DFT (r2SCAN) predicts that In₃Zr₆N₄ in P-6m2 has a calculated density of 7.37 g/cm^3, a cohesive energy (E_coh) of 5.98 eV/atom and a DOS at the Fermi level of 0.518 per eV per atom.
r2SCAN+rVV10 predicts that Sr₆Ru₃O₁₄ in P3 has a site magnetic moment (max.) of 1.55 μ_B, a net magnetization of 0.00 T and an energetic preference for ferromagnetism over the lowest-lying alternative ordering of -14 meV per magnetic atom.
DFT (r2SCAN) gives LaC₂ in I4/mcm a V/N of 16.2 Å3/atom. In experiments on LaC2 (I4/mmm), the volume is 16.95 Å³/atom (diffraction).
r2SCANh gives Ca₅Ge₂Te₂ in Cmce a calculated smallest direct gap of 1.76 eV, a calculated E_gap with SO coupling of 1.67 eV, a calculated density of 3.94 g/cm^3 and an energy above the convex hull of competing phases of -24 meV atom⁻¹.
hybrid DFT (HSE06) predicts that TlGa₂AlAs₄ in I-4 has a calculated smallest direct gap of 0.88 eV, a calculated E_gap with SO coupling of 0.75 eV, a calculated density of 5.68 g/cm^3 and an energy above the convex hull of competing phases of 35 meV atom⁻¹.
DFT (r2SCAN) gives a (061)-oriented surface of CsBa₂AgHg₂Te₂Se₂F₂ in Cm (remark: perhaps lowered by a distortion) a surface energy σ of 0.34 J/m².
r2SCAN+U gives Ba₃La₇Cr₇Ti₃O₃₀ in P1 a calculated density of 6.53 g/cm^3 and an energy above the convex hull of competing phases of 8 meV atom⁻¹.
r2SCAN+rVV10 predicts that Cd₃S₂Cl₂ in I2₁3 has a calculated energy gap of 2.71 eV.
hybrid DFT (HSE06) predicts that As₂O₃ in Pna2₁ has a calculated energy gap of 5.31 eV. In the lab, As2O3 (monoclinic, P21/c) shows a band gap of 4.0 eV.
DFT (r2SCAN) predicts that Ru₃Be in P6₃/mmc has a V/N of 12.6 Å3/atom.
DFT (r2SCAN) predicts that a (100)-oriented surface of Mo₂MnSi₂ in P4/mbm has a surface energy σ of 2.17 J/m².
DFT (r2SCAN) gives a (11-20)-oriented surface of Lu₂ReAl₃ in P6₃/mmc a surface energy σ of 1.64 J/m².
DFT (r2SCAN) gives a (0001)-oriented surface of Ti₄Ni₃Pd₉ in P-6m2 (NM calculation) a surface energy σ of 1.67 J/m².
learned potential, on a structure that it relaxed and DFT didn't predicts that the (001) surface of Ba16Ru3O20 in Immm (slab: large) has a ΔE_H* (MLFF energy and relaxation, not DFT-relaxed) of -0.25 eV, an E_ads of CO (MLIP energy and geometry, no DFT relaxation) of -0.23 eV and an E_ads(H) − E_ads(CO) (ML potential energies and geometry, not DFT-relaxed) of -0.02 eV.
r2SCAN+rVV10 gives NbGeAs in P4/nmm a V/N of 16.9 Å3/atom.
DFT (r2SCAN) gives a (100)-oriented surface of Ti₃Al₅ in C2/m an E_vac − E_F of 4.38 eV.